CsCr2F11 (I222) / r2SCAN+U / formation energy from the elements -2.47 eV per atom
SrEu4O5 (I4/m, no. 87) / r²SCAN / max. atomic moment 6.65 μ_B / net magnetization 2.00 T / abs((N_↑ − N_↓)/(N_↑ + N_↓)) at E_F 87 % / energy advantage of parallel spin alignment over the best alternative arrangement 30 meV per magnetic atom
KSbS2 (C2/c, no. 15) / HSE06+D3 / formation energy from the elements -0.84 eV per atom
NiCrF6 (R-3) / r²SCAN / calculated band gap E_g 0.32 eV
Cd4MnTe5 (I-4) / r2SCAN+rVV10 / ρ 5.60 g/cm³ / energy above the lowest-energy combination of other phases 5 meV per atom / atomization energy per atom 2.65 eV per atom
AuGaCl5 (C2) / r2SCAN+D4 / formation energy from the elements -0.93 eV per atom
Na5EuO4 (P-42m, no. 111) / r²SCAN (remark: the magnetic order is undecided) / net magnetization 0.60 Bohr magnetons per atom
Bi2SeS2 (R-3m, no. 166) / HSE06 / calculated direct gap E_g^dir 1.35 eV
CrAl (Pm-3m, no. 221) / r²SCAN / max. atomic moment 3.30 μ_B / net magnetization 0.00 T / abs((N_↑ − N_↓)/(N_↑ + N_↓)) at E_F 0.0 % / energy advantage of parallel spin alignment over the best alternative arrangement -177 meV per magnetic atom
tetragonal BiCoO3 (P4mm) / r2SCAN+U / max. atomic moment 2.72 μ_B / net magnetization 0.00 T / energy advantage of parallel spin alignment over the best alternative arrangement -142 meV per magnetic atom [expt.: ordered moment 2.93 μB (tetragonal, for Co, 300 K)]
BaSrCrRuO6 (F-43m, no. 216), pair: Cr Ru / PET-OMATPES, in a cluster expansion on structures that the potential relaxed and DFT didn't / order–disorder transition temperature from an MLIP-based cluster expansion 1756 K / onset temperature of the fully disordered phase (ML-potential cluster expansion) 1881 K / fraction of antisite defects at 1000 K (ML potential cluster expansion) 0.6 % / ordering energy from an MLIP-based cluster expansion 23 meV per atom
Mn2Co4GaAs (P4/mmm) / r²SCAN / formation energy from the elements -0.25 eV per atom
CsTlO (C2/m, no. 12) / r2SCAN+rVV10 / atomic volume 27.4 Å3/atom
MnTcO3 (R3c), double counting: following, kelvin: 600 / PBEsol+DMFT at 600 K / relative spectral weight of the magnetic ions at the poorer edge of that gap 69 %
TlBiSBr2 (P21/m, no. 11) / rev-vdW-DF2 / atomic volume 32.1 Å3/atom
LiCuMnS2 (P2/m, no. 10) / GGA-PBE / atomic volume 16.2 Å3/atom
Cs2BaEuI6 (P21/c) / GGA-PBE / net magnetization 0.70 Bohr magnetons per atom
GdMgAgZn (F-43m, no. 216) / GGA-PBE / formation energy from the elements -0.32 eV per atom
orthorhombic CsAgCl2 / r²SCAN / atomic volume 30.1 Å3/atom [expt.: volume 29.84 Å³/atom (diffraction)]
BiNbO3Se (P21/m, no. 11) / GGA-PBE / atomic volume 20.1 Å3/atom
LiFeSiO4 (Pc, no. 7) / GGA-PBE / atomic volume 12.7 Å3/atom
AcCuMgS3 (Cmcm, no. 63) / DD-r2SCANH with spin-orbit coupling / calculated band gap E_g 2.49 eV
LiIrGe (Pnma, no. 62), no spin / r²SCAN / atomic volume 15.8 Å3/atom
Mo4PtB4 (P-4m2, no. 115) / GGA-PBE / rigidity modulus 147 GPa / tensile modulus 378 GPa